compound  symmetry  system  method  remark  magnetic moment [μB/atom]  expt.
rhombohedral Sc4RhCo2Hg  R-3m, no. 166  (0001) plane strained biaxially by -1.2%  r2SCAN  -  0.25  -
monoclinic MnRuBr6  C2/m, no. 12  -  MVS  -  0.87  -
orthorhombic SrPdFeAs2  F222, no. 22  uniaxial strain ∥ [001]: +2.4%, transverse dimensions constant  r2SCAN  -  0.00  -
Ba2MnO3  P-3m1  at 8 GPa  PBEsol+SOC  -  0.83  -
hexagonal FeCoPt  P6_3/mmc, no. 194  -  mBEEF  -  1.72  -
orthorhombic InCrFBrCl  Pmm2, no. 25  spin-polarized, FM  r2SCAN  -  0.80  -
orthorhombic Fe3Cd2B2  Cmmm, no. 65  -  r2SCAN  -  0.75  -
Ir4Co  R-3m  -  r2SCAN  -  0.43  -
tetragonal Os4FeGa5  P4/mmm, no. 123  (110) plane strained biaxially by +1.6%  r2SCAN-L  -  0.18  -
cubic Mn3Pt  Pm-3n, no. 223  -  PBEsol  not the ground state  0.40  -
monoclinic Pt2NiAgCo8  P2/m, no. 10  [010] axis strained uniaxially by +1%  HSE06  -  1.48  -
orthorhombic Co5GaC2  Immm, no. 71  (001) biaxial strain, ε_∥ = +1%, ε_⊥ = 0  HSE06  -  0.23  -
tetragonal Ti2Co3Ni2Al3  P4mm, no. 99  under 8 GPa  PBEsol  -  0.00  -
tetragonal Fe2ZnAl  I4/mmm, no. 139  opposite spins on successive (110) layers  HSE06  -  0.12  -
orthorhombic CoPd7Pt  Imm2, no. 44  opposite spins on successive (001) layers  r2SCAN  -  0.00  -
hexagonal Y6FeSb2  P-62m, no. 189  -  HSE06  -  0.07  -
α-Co  P6_3/mmc, no. 194  magnetic configuration: parallel  HSE06  -  1.77  Co (P63/mmc): saturation moment per atom = 1.715 μB (single crystal, Magnetic balance from -183 degC up)
orthorhombic Mn3Sn2  Pnma, no. 62  +5.4% [100]/[010] shear strain  HSE06  -  2.51  -
hexagonal W3VS8  P-6m2, no. 187  in the unit cell of W3VSe8  r2SCAN+rVV10  -  0.09  -
tetragonal ScIr2Co  P4/mmm, no. 123  -  PBEsol+SOC  -  0.16  -
rhombohedral Co2In3Ni2  R3m, no. 160  -  PBEsol  -  0.46  -
CaMgCo2Si2  P-3m1  -  SCAN+rVV10  -  0.18  -
tetragonal Co2Pt2PdNi  P4mm, no. 99  (001) plane strained biaxially by +0.75%  PBEsol  -  0.92  -
rhombohedral GdAlH6  R-3m, no. 166  -  HSE06  -  0.88  -
tetragonal Ru2Ir9Co  P4/mmm, no. 123  -  PBEsol+SOC  doubtful  0.05  -
trigonal Co7Ni2Cu  P3m1, no. 156  under 12 GPa  mBEEF  -  1.36  -
Mn4CoPtNi4  P4/m  +3% biaxial strain in the (001) plane, other dimensions held  optB86b-vdW  not the ground state  1.70  -
tetragonal MnPtPd2  P4/mmm, no. 123  in the unit cell of MnPtNi2  r2SCAN  -  1.13  -
tetragonal Fe4IrCuGe2  P-4m2, no. 115  -  PBEsol+SOC  -  1.05  -
HfCo5  F-43m  -  HISS  -  1.32  -
cubic V2Ti2O7  Fd-3m, no. 227  -  HSE12s  -  0.36  -
Co2FeB2  P4/mbm  on the lattice of W2FeB2  PBEsol  -  0.89  -